Computed values

## GaSiSb in P$\bar{3}$m1, on the lattice of GaGeSb
DFT-LDA results
remark: without LO-TO splitting
maximum zone-center phonon frequency (no LO-TO splitting): 393 cm⁻¹

## Pd2AuZn3 in P4/mmm, +1% biaxial strain in the (001) plane
HSE06 hybrid DFT results
remark: without LO-TO splitting
maximum zone-center phonon frequency (no LO-TO splitting): 192 cm⁻¹

## Al$_{2}$BaO$_{4}$ in P6$_{3}$22, +1.8% shear strain between [1-100] and [0001]
r2SCAN+D3(BJ)-ATM results
remark: without LO-TO splitting
maximum zone-center phonon frequency (no LO-TO splitting): 974 cm⁻¹

## sphalerite-type CdTe, +1.5% shear strain between [001] and [110]
DFT (PBEsol) results
remark: without LO-TO splitting
maximum zone-center phonon frequency (no LO-TO splitting): 141 cm⁻¹
experiment: unstrained CdTe (F-43m): highest zone-centre phonon = 141 cm⁻¹ (Raman scattering)

## V3Al in P4/mmm, -2.4% biaxial strain in the (100) plane
HSE06 hybrid DFT results
remark: without LO-TO splitting
maximum zone-center phonon frequency (no LO-TO splitting): 355 cm⁻¹

## Al$_{3}$GaN$_{3}$P in Cm, -1.5% biaxial strain in the (010) plane
DFT (PBEsol) results
remark: without LO-TO splitting
maximum zone-center phonon frequency (no LO-TO splitting): 655 cm⁻¹

## PbNi$_{2}$Ti in Fm$\bar{3}$m
r2SCAN meta-GGA results
remark: without LO-TO splitting
maximum zone-center phonon frequency (no LO-TO splitting): 191 cm⁻¹

## Cu$_{5}$Co in P4/mmm, +1.5% uniaxial strain along [001]
r2SCAN meta-GGA results
remark: without LO-TO splitting
maximum zone-center phonon frequency (no LO-TO splitting): 256 cm⁻¹

## LaYRu2Si2 in P4mm
DFT (PBEsol) results
remark: without LO-TO splitting
maximum zone-center phonon frequency (no LO-TO splitting): 359 cm⁻¹

## NiAs-type PtSn in P63/mmc, +0.75% biaxial strain in the (0001) plane
HSE06 hybrid DFT results
remark: without LO-TO splitting
maximum zone-center phonon frequency (no LO-TO splitting): 195 cm⁻¹

## NbHfAgO$_{5}$ in C2/c
HISS results
remark: without LO-TO splitting
maximum zone-center phonon frequency (no LO-TO splitting): 958 cm⁻¹

## AuNi3 in Pm-3m
MACE-MPA-0 (machine-learned potential) results
remark: without LO-TO splitting
maximum zone-center phonon frequency (no LO-TO splitting): 225 cm⁻¹

## Mo$_{6}$Ta in R$\bar{3}$m
r2SCAN meta-GGA results
remark: without LO-TO splitting
maximum zone-center phonon frequency (no LO-TO splitting): 234 cm⁻¹

## ε-InSe in P-6m2, +0.5% uniaxial strain along [11-20]
DFT-LDA results
remark: without LO-TO splitting
maximum zone-center phonon frequency (no LO-TO splitting): 230 cm⁻¹
experiment: unstrained InSe (P-6m2): highest zone-centre phonon = 226 cm⁻¹ (Raman scattering)

## Ti$_{8}$Si$_{5}$C in I$\bar{4}$
PET-OMat-S (machine-learned potential) results
remark: without LO-TO splitting
maximum zone-center phonon frequency (no LO-TO splitting): 502 cm⁻¹

## Ni$_{5}$Ta in F$\bar{4}$3m, +2.4% uniaxial strain along [111], other dimensions held
r2SCAN meta-GGA results
remark: without LO-TO splitting
maximum zone-center phonon frequency (no LO-TO splitting): 443 cm⁻¹

## Ru$_{6}$WTa in P4/mmm
PET-OMAD-S (machine-learned potential) results
remark: without LO-TO splitting
maximum zone-center phonon frequency (no LO-TO splitting): 210 cm⁻¹

## MgCs$_{2}$C$_{2}$O$_{6}$ in R$\bar{3}$m
r2SCAN meta-GGA results
remark: without LO-TO splitting
maximum zone-center phonon frequency (no LO-TO splitting): 1417 cm⁻¹

## Al3N2P in P3m1
r2SCAN meta-GGA results
remark: without LO-TO splitting
maximum zone-center phonon frequency (no LO-TO splitting): 786 cm⁻¹

## ZnInY$_{4}$ in P4/mmm, on the lattice of Y4AuZn
HSE06 hybrid DFT results
remark: without LO-TO splitting
maximum zone-center phonon frequency (no LO-TO splitting): 151 cm⁻¹

## In$_{2}$Ni$_{4}$Au$_{2}$BC in I4/mmm
r2SCAN meta-GGA results
remark: without LO-TO splitting
maximum zone-center phonon frequency (no LO-TO splitting): 694 cm⁻¹

## RbICl$_{2}$ in P6$_{3}$/mmc
r2SCAN meta-GGA results
remark: without LO-TO splitting
maximum zone-center phonon frequency (no LO-TO splitting): 278 cm⁻¹

## PbSi$_{3}$Ge$_{4}$ in Pm
GFN1-xTB (tight binding) results
remark: without LO-TO splitting
maximum zone-center phonon frequency (no LO-TO splitting): 414 cm⁻¹

## ScGaIn2S6 in Pm
r2SCAN meta-GGA results
remark: without LO-TO splitting
maximum zone-center phonon frequency (no LO-TO splitting): 404 cm⁻¹

## Ga$_{7}$InAs$_{8}$ in R3m
r2SCAN meta-GGA results
remark: without LO-TO splitting
maximum zone-center phonon frequency (no LO-TO splitting): 281 cm⁻¹

## MoRu3Al2 in Cmmm
DFT (PBEsol) results
remark: without LO-TO splitting
maximum zone-center phonon frequency (no LO-TO splitting): 343 cm⁻¹

## CsN$_{3}$ in R$\bar{3}$m
DFT (PBEsol) results
remark: without LO-TO splitting
maximum zone-center phonon frequency (no LO-TO splitting): 2131 cm⁻¹
experiment: CsN3 (I4/mcm): highest zone-centre phonon = 2022 cm⁻¹ (azide antisymmetric stretch (nu3), infrared active)

## MnHfF6 in R-3
PET-OMat-S (machine-learned potential) results
remark: without LO-TO splitting
maximum zone-center phonon frequency (no LO-TO splitting): 636 cm⁻¹

## Sn$_{3}$N$_{4}$ in R$\bar{3}$m
PET-OMAD-S (machine-learned potential) results
remark: without LO-TO splitting
maximum zone-center phonon frequency (no LO-TO splitting): 645 cm⁻¹

## SnPb$_{3}$S$_{2}$Se$_{2}$ in Cmmm, at 2 GPa
DFT-LDA results
remark: without LO-TO splitting
maximum zone-center phonon frequency (no LO-TO splitting): 227 cm⁻¹

## Pd$_{2}$B in Pnnm, -2.4% biaxial strain in the (100) plane
PET-MAD-S 1.6 (machine-learned potential) results
remark: without LO-TO splitting
maximum zone-center phonon frequency (no LO-TO splitting): 596 cm⁻¹

## AlGaBP$_{3}$ in C222$_{1}$
DFT (PBEsol) results
remark: without LO-TO splitting
maximum zone-center phonon frequency (no LO-TO splitting): 668 cm⁻¹